Calculated properties

Al2GaN3 (space group C222) (ε_biax = +3% in the (100) plane) was studied in PBE0@PBE, where its computed smallest direct gap equals 4.845 eV. Measurements on Al2GaN3 (alloy, P63mc) find a band gap of 4.87 eV (film, optical transmittance and reflectance).